First-principles data

crystal & symmetry & experiment & functional & V/N [A^3/atom] \\
\hline
Ta2NiB2 & Immm & - & DFT (r2SCAN) & 11.0 \\
Sr$_{4}$CdO$_{5}$ & I4/m & - & DFT (r2SCAN) & 16.3 \\
MgAs$_{2}$ & I4$_{1}$22 & - & DFT (r2SCAN) & 24.2 \\
BaNbS$_{3}$ & P6$_{3}$/mmc & - & DFT (r2SCAN) & 23.7 \\
NiAl$_{2}$ & Fm$\bar{3}$m & - & DFT (r2SCAN) & 14.9 \\
NiCu7 & Fm-3m & - & DFT (r2SCAN) & 11.3 \\
BaMgTe$_{2}$ & Pnma & - & DFT (r2SCAN) & 35.5 \\
CuAlGeS$_{4}$ & I$\bar{4}$ & - & r²SCAN+D4 & 20.1 \\
HfSe$_{2}$S & P2$_{1}$/m & - & hybrid DFT (HSE06) & 24.1 \\
Ti$_{3}$NbIn$_{2}$C$_{2}$ & P3m1 & - & DFT (r2SCAN) & 15.2 \\
CrRu$_{3}$ & P6$_{3}$/mmc & - & DFT (r2SCAN) & 13.4 \\
AgZn$_{2}$AlSe$_{4}$ & I$\bar{4}$2m & - & r²SCAN+rVV10 & 23.4 \\
chalcopyrite CuGaS$_{2}$ & - & volume = 18.75 Å³/atom (diffraction) & r²SCAN0 & 18.6 \\
BaCu$_{2}$SnSe$_{4}$ & Ama2 & volume = 26.37 Å³/atom (298 K, diffraction) & r²SCAN+rVV10 & 26.1 \\
YVO$_{3}$ & Pnma & volume = 11.14 Å³/atom (diffraction) & DFT (r2SCAN) & 11.2 \\
Ba$_{3}$SrCa$_{2}$W$_{2}$O$_{12}$ & P1 & - & r²SCAN+rVV10 & 14.4 \\
LuCd$_{4}$O(BO$_{3}$)$_{3}$ & Cm & volume = 11.77 Å³/atom (293 K, diffraction) & DFT (r2SCAN) & 11.7 \\
Y2Pt3Ge5 & Ibam & - & DFT (r2SCAN) & 18.6 \\
Li$_{3}$Sr$_{3}$Ni$_{4}$N$_{4}$ & Immm & - & DFT-LDA & 15.8 \\
scheelite-type HfSiO$_{4}$ & - & HfSiO4 (I41/amd): volume = 10.73 Å³/atom (diffraction) & DFT (r2SCAN) & 9.7 \\
Ho$_{10}$Tl$_{3}$Bi$_{3}$ & P$\bar{6}$2m & - & r²SCAN+rVV10 & 27.9 \\
SrMgCrF$_{7}$ & P2$_{1}$/c & - & r²SCAN+U & 12.1 \\
CoAsS & P2$_{1}$3 & CoAsS (Pca21): volume = 14.51 Å³/atom (diffraction) & DFT (r2SCAN) & 14.3 \\
LiPrAsH & P4/nmm & - & DFT (r2SCAN) & 17.2 \\
TaV$_{2}$W$_{2}$Si$_{10}$ & I4/mmm & - & DFT (r2SCAN) & 13.3 \\
NaBaFe$_{4}$As$_{4}$ & Cmmm & - & DFT (r2SCAN) & 20.6 \\
LiNiRhF$_{6}$ & P4$_{2}$nm & - & r²SCAN+U & 11.0 \\
Mg2CdZn2Se5 & I-4m2 & - & DFT (r2SCAN) & 25.3 \\
Ba2Ni3N2 & Aea2 & - & DFT (PBEsol) & 18.8 \\
Zr$_{3}$Ni$_{4}$As$_{4}$ & Pm & - & DFT (r2SCAN) & 16.1 \\
Nb3N2 & Immm & - & rev-vdW-DF2 & 12.3 \\
Cd$_{2}$Sn$_{2}$SbP$_{3}$ & C2 & - & DFT (r2SCAN) & 27.6 \\